First-principles data

Crystal	Space group	Method	Result	measured
PbZn2TiO6	R3, No. 146	r²SCAN+rVV10	ρ_calc 7.18 g/cm^3; energy relative to competing phases 48 meV/atom; atomisation energy per atom 4.80 eV per atom	-
KP4N7	Pmn21, No. 31	r2SCAN	atomic volume 12 A^3/atom	-
GdCoGe	Pnma, No. 62	r2SCAN	formation energy per atom -0.6 eV per atom	-
CsAlTe2	C2/c, No. 15	HSE06	calculated Eg^dir 3.08 eV	-
BaIn2Te4	Cccm, No. 66	HSE06	calculated band-gap energy 1.7 eV	-
Li2Lu2Cu2P3	R-3m, No. 166	r2SCAN	formation energy per atom -1.0 eV per atom	-
MnPtBi	F-43m	PBE	highest magnetic moment on any atom 4.01 μB; saturation magnetisation μ_0M_s 0.73 T; Fermi-level spin polarization magnitude 27 %; energetic preference for ferromagnetism over the lowest-lying alternative ordering 107 meV per magnetic atom	-
InAlS3	Cc, No. 9	r2SCAN	magnetic moment per atom 0.0 Bohr magnetons per atom	-
Cs2NiCuAs2	Pmc21	r2SCAN	formation energy per atom -0.4 eV per atom	-
Eu2Ni3Sb4	P-4m2	r2SCAN	highest magnetic moment on any atom 6.81 μB; saturation magnetisation μ_0M_s 0.00 T; Fermi-level spin polarization magnitude 0.0 %; energetic preference for ferromagnetism over the lowest-lying alternative ordering -9 meV per magnetic atom	-
oxygen-bridged dimer HO–Si(O)(O)–O–Si–OH at a strain of +1%	-	Quantum ESPRESSO (PBE, equivalent core)	ΔBE(Si 2p, right atom) 1.95 eV	-
Nb2Se	I4/mmm, No. 139	optB86b-vdW	magnetic moment per atom 0.0 Bohr magnetons per atom	-
LaEu2O4Br	R-3m, No. 166	r2SCAN	ρ_calc 6.67 g/cm^3; atomisation energy per atom 5.74 eV per atom	-
potassium hexafluorosilicate (K2SiF6)	R-3m, No. 166	r2SCAN	atomic volume 14 A^3/atom	K2SiF6 (Fm-3m): volume 14.47 Å³/atom (diffraction)
NV⁻ in 3C-SiC (cap: Ge) at strain ε = (+1.6, +0.4, 0)%	-	our DFT code (PBE, 216 sites)	D value 865.9 MHz; transverse zero-field splitting E 35.9 MHz	-
Rb3Cu8S6	C2/m, No. 12	PBE	magnetic moment per atom 0.0 Bohr magnetons per atom	-